DFT results

layered perovskite TiLaKO4, (100) facet, 9.5 Å thin film
functional: hybrid DFT (HSE06)
calculated band gap: 4.09 eV
experimental value: bulk TiLaKO4 (P4/nmm): band gap = 4.09 eV (powder)

cesium calcium bromide (P63/mmc, #194), (10-10) facet, 13.4 Å thin film
functional: DFT (LDA)
calculated band gap: 4.12 eV

Zn4Se3S (P-43m, #215)
functional: DFT (LDA)
calculated band gap: 1.37 eV

MoCaS2Cl (I-4m2, #119), (100) facet, 5.7 Å thin film
functional: DFT (LDA)
calculated band gap: 0.00 eV

GaAlO3 (R3c, #161)
functional: HSE06@PBE
calculated band gap: 6.00 eV
experimental value: GaAlO3 (alloy, R-3c): band gap = 6.45 eV (film, XPS energy-loss onset)

SnZrS4, sheet
functional: HSE03
calculated band gap: 0.92 eV

cubic aluminum antimonide, (110) facet, 4.4 Å thin film
functional: HSE06@PBE
calculated band gap: 1.96 eV
experimental value: bulk AlSb (zincblende, F-43m): band gap = 1.6 eV (0 K)

rock salt lithium fluoride
functional: PBEsol+D3
calculated band gap: 9.11 eV
experimental value: band gap = 13.6 eV (NaCl structure)

γ-CuBr (F-43m), (110) surface, 10.1 Å film
functional: hybrid DFT (HSE06)
calculated band gap: 2.52 eV
experimental value: bulk CuBr (cubic (Td), F-43m): band gap = 3.08 eV (single crystal, direct)

PtHfGe2 (Pmn21, #31), (100) facet, 5.8 Å thin film
functional: rev-vdW-DF2
calculated band gap: 0.00 eV

orthorhombic magnesium silicon nitride (Pna21, #33), (010) facet, 9.7 Å thin film
functional: DFT (r2SCAN)
calculated band gap: 3.47 eV
experimental value: bulk MgSiN2 (wurtzite-type superstructure, orthorhombic, Pna21): band gap = 5.6 eV (powder, X-ray absorption and emission spectroscopy)

Ti2GeO6 (C222, #21)
functional: GW (G₀W₀@PBE)
calculated band gap: 6.12 eV

rucklidgeite (Bi2PbTe4) (R-3m, #166), isolated sheet, 1-layer
functional: vdW-DF-cx
calculated band gap: 1.02 eV
experimental value: Bi2PbTe4 (R-3m): band gap = 0.23 eV (an indirect gap, at 17 K, by angle-resolved photoemission, on a single crystal)

ZnCdO2 (P4/mmm)
functional: DFT (r2SCAN)
remark: doubtful: the gap is so narrow that the bands may be crossed or inverted
calculated band gap: 0.02 eV

Pb2TeS (R-3m, #166), (11-20) facet, 8.7 Å thin film
functional: hybrid DFT (HSE06)
calculated band gap: 1.71 eV

ZnMgTe2 (R3m, #160), (11-20) facet, 8.8 Å thin film
functional: PBE0@PBE
calculated band gap: 3.63 eV